Simulation summary

Task: estimate the r2SCAN+D3 result for stibnite diantimony trisulfide.
Answer: calculated band gap 1.49 eV
As measured, it has a band gap of 1.7 eV (antimonite).

Task: estimate the AM05 result for wurtzite gallium mononitride.
Answer: isotropic shear modulus 108 GPa, isotropic Young's modulus 272 GPa, isotropic Poisson's ratio 0.256, elastic constant C11 344 GPa, elastic constant C12 125 GPa and elastic constant C13 89.9 GPa
In the lab, GaN (P63mc) shows a shear modulus of 118 GPa, a Young's modulus of 295 GPa (nanoindentation), a Poisson's ratio of 0.18 (single crystal, 298 K), a C11 of 390 GPa (single crystal, 300 K), a C12 of 145 GPa (single crystal, 300 K) and a C13 of 106 GPa (single crystal, 300 K).

Task: estimate the r2SCAN0 result for rocksalt lithium bromide (space group Fm-3m) (geometry: r2SCAN).
Answer: calculated least direct gap 7.43 eV
Experimentally, it has a band gap of 7.6 eV (NaCl structure).

Q: What does B3LYP give for AuIn2 (space group Fm-3m)?
A: The Debye temperature is 147 K.
As measured, it has a Debye temperature of 187 K (CaF2 type, calorimetric, extrapolated to 0 K).

Q: What does r2SCANh give for calcite-type iron(III) borate?
A: The calculated band gap is 3.13 eV.

Q: What does BEEF-vdW give for Ba4Ru3O10 (space group Cmce)?
A: The energy of formation is -1.97 eV per atom.

Q: What does LAK give for rocksalt barium monosulfide?
A: The calculated least direct gap is 2.87 eV.
When it is measured, the smallest direct gap is 3.94 eV (NaCl type, single crystal, 2 K, direct gap at X point).

Task: estimate the DFT-LDA result for germanium-I.
Answer: elastic constant C33 122 GPa, elastic constant C44 63.5 GPa and elastic constant C66 63.5 GPa
As measured, Ge (Fd-3m) has a C44 of 67.1 GPa (single crystal, 298 K).

Q: What does PBE0 give for SCOC (space group I4/mmm) (remark: of the electrons alone, at long wavelengths)?
A: The refractive index is 1.92 and the birefringence is 0.139.

Task: estimate the GGA-PBE result for Sm-211 (BaSm2CuO5) (remark: 4f levels left out).
Answer: calculated least direct gap 0.87 eV

Task: estimate the revTPSS result for rocksalt magnesium monoxide.
Answer: volume 9.4 Å³ per atom
When it is measured, the volume is 9.34 Å³/atom (296 K, diffraction).

Task: estimate the r2SCAN+D3 result for Bi4Si3O12 (space group I-43d).
Answer: static permittivity 15.7
Experimentally, it has a static permittivity of 13.3 (ceramic, at 15 GHz, tape sintered at 900 C).

Task: estimate the GGA-PBEsol result for K2Cd(CN)4 (space group Fd-3m).
Answer: isotropic shear modulus 3.43 GPa, isotropic Young's modulus 9.58 GPa, isotropic Poisson's ratio 0.399, elastic constant C11 21.6 GPa, elastic constant C12 12.9 GPa and elastic constant C13 12.9 GPa

Q: What does G0W0@HSE06 give for Cs2ZnSn3Se8 (space group P212121) (geometry: r2SCAN-rVV10)?
A: The calculated least direct gap is 2.66 eV.
Experimentally, it has a band gap of 2.12 eV (orthorhombic).

Task: estimate the SCAN result for HfAu2 (space group I4/mmm).
Answer: net moment 0.00 μB per atom

Q: What does LAK give for tungsten(VI) oxytetrafluoride (space group P-1)?
A: The volume is 13.5 Å³ per atom.
In experiments on WOF4 (C2/m), the volume is 14.86 Å³/atom (diffraction).